Calculated properties

Within an optimally tuned hybrid (PBE-based, with a spin-orbit correction), ZnSnSbP in Cc is found to have a computed excess of the least direct gap over the band gap, by the optimally tuned hybrid of 0.00 eV.
BaLuYTiO6 in Pc was studied in r2SCAN meta-GGA, where its energy of formation equals -3.56 eV per atom.
Sn6SiO8 in F-43m (gap: G0W0, wavelength: 248, period: 100, width: 30, height: 150) was studied in r2SCAN with the gap of G0W0@r2SCAN, with independent particles, where its film's refractive index n at 248 nm equals 2.88 and its film's extinction coefficient k at 248 nm equals 0.96.
Within r2SCAN meta-GGA, CaTaN2 in R-3m is found to have a least plasma energy over polarisations of 3.94 eV, a ratio of the second-greatest to the greatest of the three principal plasma energies of 1, a share of sunlight that a flat surface absorbs of 50 %, a transmittance of daylight through a film 200 nm thick of 1 %, a plasmonic quality −ε1/ε2 at 555 nm of 0.00 and a reflectance at 555 nm of 26 %.
La2W2O9 in P-1 was studied in HSE06 hybrid DFT, where its energy of formation equals -2.84 eV per atom. In experiments on it, the formation enthalpy is -3707 kJ/mol.
Within r2SCAN meta-GGA, GaBP2 in I-42d is found to have a density of 3.83 g/cm³, an energy above competing phases of 132 meV/atom and a cohesive energy of 4.32 eV/atom.
CoRuB2 in Pmn2_1 was studied in r2SCAN, with independent particles, where its film's extinction coefficient k at 193 nm equals 2.01 and its film's refractive index n at 193 nm equals 1.96.
The (100) surface of Be2NiO3 in P-4m2 (no spin) was studied in r2SCAN meta-GGA, where its surface energy equals 1.64 J/m².
Within r2SCAN meta-GGA, the (10-12) surface of Zr3Nb2Ge3 in P6_3/mcm is found to have a surface energy of 2.08 J/m².
V2O5 in C2/c (temperature: 300) was studied in Boltzmann equation in PET-MAD, on a structure that the potential relaxed and DFT didn't, where its share of the lattice thermal conductivity that is tunnelling between modes at 300 K by the Boltzmann equation in a learned potential equals 11.71 %, its share of the heat-carrying phonons' scattering that is by four-phonon collisions at 300 K by the Boltzmann equation in a learned potential equals 6.6 %, its free path beyond which half of the heat is carried at 300 K by the Boltzmann equation in a learned potential equals 11.5 nm, its lattice thermal conductivity along a at 300 K by the Boltzmann equation in a learned potential equals 7.81 W/(m K), its lattice thermal conductivity along b at 300 K by the Boltzmann equation in a learned potential equals 4.95 W/(m K) and its lattice thermal conductivity along c at 300 K by the Boltzmann equation in a learned potential equals 4.59 W/(m K). In the lab, V2O5 (Pmmn) shows a thermal conductivity of 4.4 W/(m K) (298 K).
Within r2SCAN meta-GGA, KLiTlFeF6 in F-43m is found to have a volume of 13.4 Å³ per atom.
NaZn2InTe4 in Pmn2_1 (wavelength: 470, thickness: 400, diameter: 20, bias: 0.8, gap: HSE06, bands: semilocal) was studied in AMSET (on r2SCAN's bands), where its mobility of electrons in the photodiode equals 261.3 cm²/(V s) and its mobility of holes in the photodiode equals 23.9 cm²/(V s).
Al2TiO5 in C2/c was studied in r2SCAN, harmonic, where its top of the phonon spectrum by r2SCAN equals 917 cm⁻¹, its lowest frequency by r2SCAN among the waves that double the primitive cell (negative if imaginary) equals 68 cm⁻¹ and its ratio of the lowest phonon gap's upper edge to its lower (1 if there is no gap) by r2SCAN equals 1.
The (104) surface of ErScZr2Ru4 in P4/mmm was studied in r2SCAN meta-GGA, where its surface energy equals 2.21 J/m².
KSb2O4 in Fd-3m was studied in r2SCAN+rVV10, where its net moment equals 0.14 μB per atom.
TlCuO in Cccm was studied in r2SCAN+U, where its net moment equals 0.00 μB per atom.
Within r2SCAN meta-GGA, LiCu in P-6m2 is found to have a density of 4.71 g/cm³, a cohesive energy of 2.70 eV/atom and a states at Fermi level of 0.322 per eV per atom.
ZnMnSe2 in I-42d was studied in HSE06 hybrid DFT, where its net moment equals 0.00 μB per atom.
Within r2SCAN meta-GGA, Li3Nd2BiTe2O12 in I41/acd (temperature: 300) is found to have a lattice thermal conductivity in its best direction at 300 K by the Boltzmann equation in r2SCAN of 2.63 W/(m K), a mean lattice thermal conductivity with one isotope of each element at 300 K by the Boltzmann equation in r2SCAN of 2.57 W/(m K), a share of the heat-carrying phonons' scattering that is by four-phonon collisions at 300 K by the Boltzmann equation in r2SCAN of 10.3 %, a free path beyond which half of the heat is carried at 300 K by the Boltzmann equation in r2SCAN of 74.5 nm, a lattice thermal conductivity along a at 300 K by the Boltzmann equation in r2SCAN of 2.52 W/(m K) and a lattice thermal conductivity along b at 300 K by the Boltzmann equation in r2SCAN of 2.52 W/(m K).
Within r2SCANh, gamma-MnS in P6_3mc is found to have a band gap by r2SCANh of 3.59 eV and an excess of the least direct gap over the band gap by r2SCANh of 0.04 eV.
Within r2SCAN meta-GGA, the (210) surface of Rb2PbUO6 in Fm-3m (remark: may be polar) is found to have a surface energy of 0.84 J/m².
Within r2SCAN+rVV10, TiO(SeO3) in P212121 is found to have a shear modulus of 29 GPa and a Young's modulus of 72 GPa.
Li3MgHf8Zr4N16 in P4/mmm was studied in r2SCAN meta-GGA, where its computed band gap equals 0.00 eV.
Within HSE06 hybrid DFT, HgInSbTe in I2_12_12_1 is found to have a computed least direct gap of 0.17 eV.
CaAs2O6 in P-31m was studied in DD-RSH-CAM with spin-orbit coupling, where its computed band gap equals 7.67 eV.
Within r2SCAN+U, TaV2O6 in P1 is found to have a shear modulus of 76 GPa and a Young's modulus of 195 GPa.
Within r2SCAN meta-GGA, ScPdZn in Cmcm is found to have a bulk modulus of 114 GPa.
B3 MgS was studied in HSE06 hybrid DFT, where its computed band gap equals 4.53 eV.
AlN in R-3c was studied in HSE06 hybrid DFT, where its computed least direct gap equals 3.20 eV. Measurements on AlN (F-43m) find a smallest direct gap of 5.93 eV (film, spectroscopic ellipsometry).
Within DFT (PBEsol), the (100) surface of HfTi2Nb3 in Cmmm is found to have a work function of 4.54 eV.
Ca2Nb2O7 in Cc was studied in r2SCAN meta-GGA, where its largest coupling of a shear thickness vibration equals 23.1 %, its largest transverse coefficient e31,f of a clamped film equals 5.32 C/m² and its largest harvesting figure e31,f²/ε equals 33.8 GPa.
Within a learned potential, harmonic, on a structure that the potential relaxed and DFT didn't, Ba6NiHf5O18 in R-3m is found to have a lowest optical phonon at Γ (negative if imaginary) by a learned potential of -32 cm⁻¹, a highest phonon at Γ without the LO shift by a learned potential of 853 cm⁻¹, a lowest phonon among the waves that double the cell (negative if imaginary) by a learned potential of -38 cm⁻¹, a most imaginary phonon (negative, or 0 if there is none) by a learned potential of -38 cm⁻¹ and a top of the phonon spectrum by a learned potential of 854 cm⁻¹.